{"formula": "Sn₂S₃Se", "case": "two-dimensional crystal", "xc": "revPBE", "ionization energy [eV]": 6.22}
{"formula": "HgMg₄Te₅", "sg": "I4̄", "case": "(100) surface, 20.4 Å thick", "xc": "DFT (r2SCAN)", "ionization energy [eV]": 5.79}
{"formula": "MgLiP", "sg": "P6̄2m", "case": "(101̄0) surface, 11.3 Å thick", "xc": "RPBE", "ionization energy [eV]": 3.68}
{"formula": "Sn₂GeZnO₄", "sg": "Pm", "case": "two-dimensional crystal, 1-layer slab", "xc": "r²SCAN+rVV10", "remark": "doubtful", "ionization energy [eV]": 5.14}
{"formula": "alpha-CsReO4", "sg": "I41/amd", "case": "(001) surface, 14.7 Å film", "xc": "HSE06@PBE", "ionization energy [eV]": 8.51}
{"formula": "BaSrCl4", "sg": "P4/mmm", "case": "(101) surface, 8.2 Å film", "xc": "DFT (r2SCAN)", "ionization energy [eV]": 7.39}
{"formula": "MgCu₂O₃", "sg": "Pmmn", "case": "(100) surface, 8.0 Å thick", "xc": "DFT (LDA)", "ionization energy [eV]": 4.84}
{"formula": "1T-SnSe₂", "case": "two-dimensional crystal, thickness of 2 layers", "xc": "LAK", "ionization energy [eV]": 6.32}
{"formula": "GaAl2N2As", "sg": "P21", "case": "(100) surface, 15.5 Å film", "xc": "PBE+D3(BJ)", "ionization energy [eV]": 5.38}
{"formula": "chalcopyrite CuGaSe₂", "case": "(110) surface, 4.0 Å thick", "xc": "PBE+D3", "ionization energy [eV]": 5.36}
{"formula": "ScAlO₃", "sg": "R3c", "case": "(112̄0) surface, 7.6 Å thick", "xc": "DFT-PBE", "ionization energy [eV]": 6.63}
{"formula": "baddeleyite (ZrO₂)", "case": "(001) surface, 5.3 Å thick", "xc": "DFT (LDA)", "ionization energy [eV]": 7.39}
{"formula": "Ga₄AlP₅", "sg": "Imm2", "case": "(100) surface, 3.9 Å thick", "xc": "DFT-PBE", "ionization energy [eV]": 5.68}
{"formula": "SrH₂", "sg": "Fm3̄m", "case": "(111) surface, 6.8 Å thick", "xc": "HSE06@PBE", "ionization energy [eV]": 4.98}
{"formula": "clinopyroxene MgGeO₃", "case": "(001) surface, 5.1 Å thick", "xc": "HSE06@PBE", "ionization energy [eV]": 7.74}
{"formula": "CdPbO₂", "sg": "P4mm", "case": "two-dimensional crystal, thickness of 4 layers", "xc": "DFT (LDA)", "remark": "doubtful", "ionization energy [eV]": 3.72}
{"formula": "chalcopyrite AgGaSe₂", "sg": "I4̄2d", "case": "(110) surface, 4.2 Å thick", "xc": "vdW-DF-C09", "ionization energy [eV]": 6.10}
{"formula": "LiC", "sg": "Immm", "case": "(100) surface, 5.4 Å thick", "xc": "HSE06@PBE", "ionization energy [eV]": 6.79}
{"formula": "Sn₂SSe₃", "case": "two-dimensional crystal", "xc": "DFT (LDA)", "remark": "doubtful", "ionization energy [eV]": 6.38}
{"formula": "Zn₃SSe₂", "sg": "Cmc2₁", "case": "(100) surface, 11.7 Å thick", "xc": "PBE+D3(BJ)", "ionization energy [eV]": 5.88}
{"formula": "Ga₃PAsSb", "sg": "P3m1", "case": "(112̄0) surface, 8.2 Å thick", "xc": "WC", "ionization energy [eV]": 4.92}
{"formula": "MoO3-II", "sg": "P21/m", "case": "sheet, 2 layers", "observed": "MoO3 (Pnma): ionisation energy = 9.5 eV", "xc": "DFT-PBEsol", "ionization energy [eV]": 8.45}
{"formula": "In2GaAl2Sb5", "sg": "R3m", "case": "(11-20) surface, 4.5 Å film", "xc": "DFT-PBE", "ionization energy [eV]": 4.95}
{"formula": "ZrSiO₄", "sg": "I4̄m2", "case": "(100) surface, 3.8 Å thick", "xc": "HSE06@PBE", "ionization energy [eV]": 8.57}
{"formula": "wurtzite CdS", "sg": "P63mc", "case": "(10-10) surface, 3.6 Å film", "observed": "CdS (P63mc): ionisation energy = 7.26 eV (photoemission)", "xc": "PBE0@PBE", "ionization energy [eV]": 6.73}
{"formula": "CdInAlO₄", "sg": "R3m", "case": "(112̄0) surface, 8.4 Å thick", "xc": "DFT-PBEsol", "ionization energy [eV]": 5.90}
{"formula": "Mg₃ZnO₄", "sg": "P4/mmm", "case": "(110) surface, 8.5 Å thick", "xc": "DFT-PBE", "ionization energy [eV]": 4.88}
{"formula": "Rb2S3", "sg": "Cmc21", "case": "(100) surface, 7.6 Å film", "xc": "PBE+D3(BJ)", "ionization energy [eV]": 3.95}
{"formula": "NaKCl₂", "sg": "R3̄m", "case": "(112̄0) surface, 4.3 Å thick", "xc": "DFT-PBE", "ionization energy [eV]": 6.22}
{"formula": "In₂SeS", "sg": "P3̄m1", "case": "two-dimensional crystal, thickness of 3 layers", "xc": "PBE+D3(BJ)", "remark": "doubtful", "ionization energy [eV]": 5.63}
{"formula": "BiSbS₃", "sg": "R3m", "case": "two-dimensional crystal, thickness of 2 layers", "xc": "r²SCAN+D3(BJ)", "remark": "doubtful", "ionization energy [eV]": 5.91}
{"formula": "BP", "sg": "P63/mmc", "case": "sheet, 1 layer", "xc": "rev-vdW-DF2", "ionization energy [eV]": 5.25}